Task: estimate the r²SCAN result for ordered InGa₀.₅Al₀.₅Sb₀.₅As₂.₅ in Cm (uniaxial strain ε = +4.5% along [001]).
Answer: cell volume per atom 27 Å^3/atom

Task: estimate the HSE result for Pd₂CuV in I-4m2.
Answer: cell volume per atom 14 Å^3/atom

Q: What does HSEsol give for Sn2Cd2SSe3 in R3m?
A: The cell volume per atom is 24 Å^3/atom.

Task: estimate the EAM (force field) result for Ta2Ni in P4/nmm.
Answer: cell volume per atom 16 Å^3/atom
Experiment gives Ta2Ni (I4/mcm) a volume of 15.55 Å³/atom (diffraction).

Q: What does HSE give for NbMoSi2C4 in P3m1 (at 4 GPa)?
A: The cell volume per atom is 12 Å^3/atom.

Q: What does rVV10 give for GaCl₂I in C2/m?
A: The cell volume per atom is 33 Å^3/atom.

Task: estimate the r²SCAN+D3(BJ)-ATM result for Li2ZrCl6 in R-3.
Answer: cell volume per atom 23 Å^3/atom

Task: estimate the MACE-MPA-0 (machine-learned potential) result for GaIn₂Y₃La₃Ge₃ in C2.
Answer: cell volume per atom 27 Å^3/atom

Q: What does SevenNet-l3i5 (machine-learned potential) give for Al₃Ru₂ in I4/mmm?
A: The cell volume per atom is 14 Å^3/atom.

Task: estimate the PET-OMat-S (machine-learned potential) result for SrAlAgSn2 in I-4m2.
Answer: cell volume per atom 27 Å^3/atom

Task: estimate the mBEEF result for PtZnH₆ in R-3.
Answer: cell volume per atom 9 Å^3/atom

Q: What does MACE-MPA-0 (machine-learned potential) give for AgPt₅P in P4/mmm?
A: The cell volume per atom is 16 Å^3/atom.

Q: What does HISS give for ordered Mg₀.₂Hg₀.₈S₀.₂Te₀.₈ in Imm2 (uniaxial strain ε = -2% along [001])?
A: The cell volume per atom is 32 Å^3/atom.

Task: estimate the r²SCAN result for InGa5BN7 in R3m.
Answer: cell volume per atom 11 Å^3/atom

Task: estimate the r²SCAN+rVV10 result for HgGeF₆ in R-3.
Answer: cell volume per atom 13 Å^3/atom

Task: estimate the GGA-PBEsol result for BeCdZn2Se4 in Cm.
Answer: cell volume per atom 22 Å^3/atom

Task: estimate the HSE result for HfScAu8Zn2 in P-1.
Answer: cell volume per atom 18 Å^3/atom

Task: estimate the GGA-PBEsol result for ordered NaMgSb₀.₅P₀.₅ in P4mm (1:1 superlattice).
Answer: cell volume per atom 24 Å^3/atom

Q: What does PET-MAD-S 1.6+D3(BJ) (machine-learned potential) give for tungsten sulfide tetrachloride in P-1 (2 GPa)?
A: The cell volume per atom is 23 Å^3/atom.
Experiment gives WSCl4 (P-1) at ambient pressure a volume of 26.27 Å³/atom (diffraction).

Task: estimate the rVV10 result for trigonal Ge₂Bi₂Te₅.
Answer: cell volume per atom 33 Å^3/atom

Task: estimate the PET-OMat-S (machine-learned potential) result for NaCl-type calcium monoselenide.
Answer: cell volume per atom 27 Å^3/atom

Task: estimate the r²SCAN result for aluminum orthoarsenate in I-4 ((001) in-plane biaxial strain of +2%).
Answer: cell volume per atom 17 Å^3/atom
Experiment gives unstrained AlAsO4 (P3121) a volume of 13.61 Å³/atom (173 K, diffraction).

Task: estimate the GGA-PBEsol result for Cr2Ge2STe3 in R3m.
Answer: cell volume per atom 22 Å^3/atom

Q: What does r²SCAN give for Ru₂YLaGe₂Si₄ in Amm2?
A: The cell volume per atom is 18 Å^3/atom.